RbMgAgTe<sub>2</sub> (I-4m2) (+0.5% [001] uniaxial strain) was studied in LDA, where its strain energy E<sub>s</sub> equals 0.070 meV/atom and its uniaxial normal stress (compression negative) equals 0.183 GPa. Within rVV10, LaFBrI (R3m) is found to have a calculated direct gap E<sub>g</sub>,dir of 2.711 eV. ordered LaTe<sub>0.5</sub>S<sub>0.5</sub> (P6<sub>3</sub>/mmc) was studied in LAK, where its density of states N(E) averaged over approximately E<sub>F</sub> ± 0.2 eV equals 0.325 states/eV per atom. Within MS1, Ca<sub>3</sub>GeO<sub>5</sub> (P-43m) (constrained to the Sr<sub>3</sub>GeO<sub>5</sub> lattice) is found to have a calculated direct gap E<sub>g</sub>,dir of 2.701 eV. InGaY4N6 (Cm) was studied in GW (G0W0 from r2SCAN), where its calculated E<sub>g</sub> equals 1.92 eV. Within PBEsol, Pb<sub>3</sub>SnO<sub>6</sub> (R-3) (+1% [11-20] uniaxial strain) is found to have a lowest optical-branch frequency at the BZ center (negative for an imaginary mode) of 68.57 1/cm, an average ε<sub>∞</sub> of 7.648 and a n<sub>∞</sub> (orientational average) of 2.765. Measurements on unstrained MgTe (F-43m) find a band gap of 3.6 eV. Within evGW@r2SCAN, zinc-blende MgTe (+2% [001] uniaxial strain) is found to have a calculated direct gap E<sub>g</sub>,dir of 4.368 eV. In the lab, unstrained RbIO3 (R3m) shows a band gap of 4.0 eV (powder). RbIO<sub>3</sub> (R3m) (constrained to the CsIO<sub>3</sub> lattice) was studied in PBEsol, where its calculated direct gap E<sub>g</sub>,dir equals 2.913 eV. MgSbSe<sub>2</sub>I (C2/m) (-0.8% [100] uniaxial strain) was studied in r²SCAN, where its strain energy E<sub>s</sub> equals 0.222 meV/atom and its uniaxial normal stress (compression negative) equals -0.323 GPa. Within SevenNet-0 (machine-learned potential), WMnFeAl (F-43m) ((001)-plane biaxial strain: -1%) (remark: without LO-TO splitting) is found to have a top zone-centre optical mode of 341 1/cm. LiPtIn<sub>2</sub> (Fm-3m) was studied in PBEsol, where its stiffness matrix element C44 equals 62.42 GPa, its polycrystalline Poisson's ratio ν (Hill average) equals 0.341, its aggregate compressional wave velocity V<sub>P</sub> equals 3.759 km s⁻¹, its shear sound speed (polycrystalline) equals 1.847 km s⁻¹ and its θ<sub>D</sub> from the mean sound velocity equals 239.0 K. Within MACE-MPA-0 (machine-learned potential), BaCa2Zn3O3S3 (R3) is found to have an average volume per atom of 19.0 Å³ per atom. La4Ga4O4Se3S5 (Pm) was studied in PBEsol, where its ε<sub>s</sub> equals 23.0. Within HSE06, Zr<sub>4</sub>CuGa (I422) is found to have a density of states N(E) averaged over approximately E<sub>F</sub> ± 0.2 eV of 0.678 states/eV per atom. Mg<sub>2</sub>Y<sub>2</sub>Au<sub>2</sub>AgZn (P-4m2) was studied in r²SCAN, where its room-temperature resistivity equals 28.4 uOhm cm. Within CAM-B3LYP, ordered Cd<sub>0.6</sub>Hg<sub>0.4</sub>Se<sub>0.2</sub>Te<sub>0.8</sub> (I-4m2) is found to have a calculated direct gap E<sub>g</sub>,dir of 2.856 eV.